Calculated properties

- BaSiN2O8 (C2/m): HSE theoretical band gap 6.05 eV
- Ir7Ga3 (C2/m): r²SCAN theoretical band gap 0.00 eV
- Pt2Au3 (R-3m), at 8 GPa: GGA-PBEsol theoretical band gap 0.00 eV
- 4BS (Pb5SO8), +2% biaxial strain in the (001) plane: HSE theoretical band gap 3.36 eV
- Ga2AlAs3 (C222): M11 theoretical band gap 5.52 eV
- Sr2UCu2S5 (C2/m), +3% uniaxial strain along [001]: HISS theoretical band gap 1.71 eV
- Sn2Hg6Se6TeS (Imm2): HSE theoretical band gap 0.00 eV
- HfZrAl4 (F-43m): DFT-LDA theoretical band gap 0.00 eV
- CsTlRuH6 (F-43m): GGA-PBEsol theoretical band gap 0.00 eV
- NbPt3S8 (P-3m1), +3.6% biaxial strain in the (0001) plane: HSE06+D3(BJ) theoretical band gap 0.00 eV
- AuVTe2 (R-3m), at 15 GPa: PBEsol+DMFT theoretical band gap 0.00 eV
- Pb2Zn2S3Te (R3m), on the lattice of Pb2Cd2S3Te: HSE theoretical band gap 1.15 eV
- Cs2AuCuTe2 (C2/m), on the lattice of Rb2AuCuTe2: HSE theoretical band gap 2.24 eV
- zinc metasilicate (Cmcm): PBE0 theoretical band gap 5.56 eV
- Sc2MnCuGe4 (Amm2): GGA-PBEsol theoretical band gap 0.00 eV
- Y2SnTe4 (Cm), at 0.5 GPa: HSE theoretical band gap 1.06 eV
- PdNiSn2 (P4mm): r²SCAN theoretical band gap 0.00 eV
- cubic perovskite CaSnO3 (Pm-3m): HSE theoretical band gap 3.58 eV; vs experiment: CaSnO3 (orthorhombic perovskite, Pnma): band gap = 4.4 eV
- orthorhombic Bi2Se3 (Pnma), +1.5% biaxial strain in the (001) plane, other dimensions held: GW (G0W0 from r²SCAN) (remark: doubtful: the step to a band edge, which was taken from another method's bands, may not hold here) theoretical band gap 1.46 eV; vs experiment: unstrained Bi2Se3 (R-3m): optical gap = 0.29 eV (295 K, onset of interband absorption in infrared transmittance)
- CdZn7S6Se2 (P3m1): HSE theoretical band gap 2.51 eV
- HfWAg (P4/nmm): r²SCAN+SOC theoretical band gap 0.00 eV
- Ba3Sr2CaPd3Ag3 (C2): HSE theoretical band gap 0.00 eV
- In3Al2BP6 (P3m1), at 4.5 GPa: HSE theoretical band gap 0.63 eV
- BaSrCu2O8 (P1): LAK theoretical band gap 0.89 eV